First-principles data

At the GGA-PBE level, Cl3CoNa (space group #63) ((001) in-plane biaxial strain of +1.6%) shows a max. atomic spin moment ms of 2.520 Bohr magnetons and a mean in-plane stress (negative in compression) of 1.140 GPa. At the PBE+U level, CdCr3O7 (space group #148) shows a max. atomic spin moment ms of 2.240 Bohr magnetons. According to DFT-LDA, AuCrO2 (space group #12) has a max. atomic spin moment ms of 2.612 Bohr magnetons. According to AM05, HfMnO6Sr2 (space group #87) has a max. atomic spin moment ms of 2.563 Bohr magnetons. According to r2SCAN meta-GGA, Ca2MgO7V2 (space group #36) has a max. atomic spin moment ms of 0.900 Bohr magnetons. According to PBE+U, FeMn6O8 (space group #12) has a max. atomic spin moment ms of 4.510 Bohr magnetons. At the GGA-PBEsol level, CrLi8O6 (space group #148) shows a max. atomic spin moment ms of 1.946 Bohr magnetons. At the PBE+U level, Tl2ZnFeF7 (space group Imma) shows a max. atomic spin moment ms of 4.420 Bohr magnetons. According to PBE+U, farringtonite-type Co3O8P2 has a max. atomic spin moment ms of 2.780 Bohr magnetons. Experimentally, it has an ordered moment of 3.77 μB (single crystal, for Co, 4.2 K, single-crystal neutron diffraction). At the GGA-PBE level, Bi2CoPd5 (space group #51) shows a max. atomic spin moment ms of 1.790 Bohr magnetons. According to r2SCAN meta-GGA, As2Ca2NiO8 (space group #12) has a max. atomic spin moment ms of 1.680 Bohr magnetons. According to HSEsol, CdIrO6Sr3 (space group #167) has a max. atomic spin moment ms of 0.456 Bohr magnetons. According to PBE+D3(BJ), ClINi (space group #160) (pressure: 4 GPa) has a max. atomic spin moment ms of 1.237 Bohr magnetons. At the PBE+U level, Hg2Fe2Nb2O9 (space group P-3c1) shows a max. atomic spin moment ms of 4.280 Bohr magnetons. According to HSE06 hybrid DFT, Cu2NiSe3 (space group #187) (pressure: 3 GPa) (remark: doubtful: the run may have ended in a false, metastable or unconverged electronic or spin state) has a max. atomic spin moment ms of 1.088 Bohr magnetons. At the PBE+U level, Cr3Fe2O14Sr5 (space group #164) shows a max. atomic spin moment ms of 4.210 Bohr magnetons.